formula; space group; system; method; remark; theoretical VBM–CBM gap [eV]; experiment
SrCaNI; R-3m; -; HISS; -; 3.60; -
YAgS2; C2/m; -; hybrid DFT (HSE06); -; 3.05; -
MgAgF4; P21/c; (001) surface, 8.1 Å film; HSE12; -; 0.00; -
Mg3HfNi4; P4/mmm; (110) surface, 10.9 Å thick; hybrid DFT (HSE06); -; 0.00; -
CoPt2; I4/mmm; -; HSE03; -; 0.00; -
Ca2MoN3; P-1; (100) surface, 9.8 Å thick; DFT (r2SCAN); -; 0.93; -
Cu3Sn; -; (001) film, about 10 Å thick, with In for the outermost Sn; optB88-vdW; -; 0.00; -
LaY4Au5; -; film with its surfaces parallel to the (110) planes, thickness ≈ 10 Å; HSEsol; -; 0.00; -
Mg2Pd4AuBi; R-3m; -; MVS; -; 0.00; -
Cu2Sb3; R-3c; (10-11) surface, 8.4 Å thick; DFT (r2SCAN); -; 0.00; -
PtAgCu2; P4/mmm; (110) surface, 5.9 Å thick; HISS; -; 0.00; -
HfTiNbSi6; Imm2; -; hybrid DFT (HSE06); -; 0.00; -
Ta2Mn3Ni; R-3m; -; PBEsol+DMFT; -; 0.00; -
Cs2Cd2SPo2; C2/m; (010) surface, 9.4 Å film; DFT (PBEsol); -; 1.49; -
Nb2MnPd; P4/mmm; -; DFT (LDA); -; 0.00; -
Sc4TiIr5; P4/mmm; (101) surface, 12.2 Å thick; DFT (PBEsol); -; 0.00; -
Ir3Se2Te4; C2/m; -; DFT (r2SCAN); -; 0.00; -
Pd2InAl; P4/mmm; -; hybrid DFT (HSE06); -; 0.00; -
MgHfAs2; R-3m; (11-20) surface, 5.7 Å thick; hybrid DFT (HSE06); -; 0.00; -
Cs2AgAuTe2; P-6m2; (11-20) surface, 4.7 Å thick; HSE12; -; 2.79; -
scheelite-type ScVO4; -; (101) surface, 4.4 Å thick; hybrid DFT (HSE06); -; 4.90; bulk ScVO4 (I41/amd): optical gap = 3.49 eV (77 K, lowest band of the luminescence excitation spectrum)
RhMn2NiSe8; C2/m; -; hybrid DFT (HSE06); not the ground state; 0.00; -
Co3Ga2; P4/mmm; (110) surface, 4.0 Å thick; hybrid DFT (HSE06); -; 0.00; -
Nb2Ni2GeSi; Pmc21; (110) surface, 9.8 Å film; HSE12s; -; 0.00; -
NiCu2Al; I4/mmm; -; DFT (LDA); -; 0.00; -
Ni3Al; Pmmn; (001) surface, 12.8 Å thick; hybrid DFT (HSE06); -; 0.00; bulk Ni3Al (Cu3Au type, Pm-3m): band gap = 0 eV (a metal, no gap)
Ru2CoAl3; P4/nmm; (100) surface, 8.3 Å thick; hybrid DFT (HSE06); -; 0.00; -
Ba2CoN2; -; (001) film, about 13 Å thick (on the ordered crystal's own axes); hybrid DFT (HSE06); doubtful; 0.89; -
Ba5Se4Te; Immm; (100) surface, 9.4 Å film; DFT (r2SCAN); -; 2.19; -
CaPbSn2Te2S2; Imma; -; DFT (LDA); -; 0.16; -
SrCa4S5; C2/m; -; DFT (LDA); -; 2.18; -
NaGaO2; -; film with its surfaces parallel to the (010) planes, thickness ≈ 7 Å; HISS; -; 4.90; -